Calculated properties

AlCaPt2Si in P4/nmm by r2SCAN → magnetization M 0.00 μB/atom
Bi4Se7Si in P-3m1 by G0W0 with spin-orbit coupling → calculated energy band gap 0.33 eV
AuCsGeSe3 in C2/m by HSE06 → calculated lowest direct bandgap 1.88 eV, calculated E_gap with SO coupling 1.78 eV
CuGe3Y3 in C2/m by r2SCAN → shear modulus 60 GPa, Young modulus 146 GPa
Cu15Ni in P-6m2, Zn at an interstitial site by r2SCAN → total magnetic moment of the cell with one extra Zn atom relative to the pristine cell 0.00 μB
Ta2GaC MAX phase in P63/mmc by r2SCAN (remark: −1.65 eV on another face) → r²SCAN adsorption energy of CO -2.803 eV
Se4TiV2 in C2/m by r2SCAN → formation energy from the elements -1.14 eV atom⁻¹
Ga2GeS in I-42d by HSE06 → calculated lowest direct bandgap 1.47 eV, calculated E_gap with SO coupling 1.45 eV, crystallographic density Dx 4.54 g/cm3, decomposition energy (negative if stable) 20 meV/atom
Ba2Bi2O5 in P21/c by HSE06 → smallest HSE06 direct gap between the first and second conduction bands near the band edge (up to 5 eV) 0.85 eV
Cu4InY in F-43m by r2SCAN → average volume per atom 15.4 A^3/atom
ordered Cd0.25Zn0.75Se in I-42m by HSE06 → calculated lowest direct bandgap 2.16 eV [observed: Cd0.25Zn0.75Se (alloy, F-43m): band gap 2.46 eV (film, 15 K, photoluminescence)]
dimolybdenum nitride in P63/mmc by r2SCAN → magnetization M 0.00 μB/atom
(001) N9Si3Y5 surface in Cmce by r2SCAN (remark: may be polar) → surface formation energy 2.09 J/m^2
(10-1) C2NY6 surface in C2/m by r2SCAN → surface formation energy 1.31 J/m^2
Cu3VTe2Se2 in Cmm2 by HSE06 → calculated lowest direct bandgap 1.54 eV, calculated E_gap with SO coupling 1.13 eV
(11-20) AgTe2Tm surface in P3m1 by the study of adsorption in HSE06 (starting from r²SCAN+rVV10's structures) (remark: at this coverage) → Ead of H using HSE06 1.45 eV
(10-12) C14 Laves phase Ru2Zr surface by r2SCAN → E_vac − EF 3.98 eV
(211) GaTa surface in P4/mmm by r2SCAN → E_vac − EF 4.06 eV
BeGeN2 in Pna21, (010) surface, atoms: as cut by band alignment in G0W0 (on r²SCAN's bands) → ionization energy (G0W0) 7.18 eV, electron affinity from one-shot GW 1.62 eV
Ag6SnZn in Amm2 by r2SCAN → average volume per atom 17.7 A^3/atom
Ge2HfO6 in C2/c by HSE06 → calculated energy band gap 5.99 eV
Br3CaIn in Cmcm by HSE06 → calculated energy band gap 3.76 eV
O10Sn2Ti3 in Cmm2 by HSE06 → calculated energy band gap 3.42 eV
dinickel silicide in Pnma, H at an interstitial site by r2SCAN → H–host binding energy for a single guest atom -0.99 eV, excess volume of the cell with one added H atom over the pristine cell 2.4 Å³, total magnetic moment of the cell with one extra H atom relative to the pristine cell 0.00 μB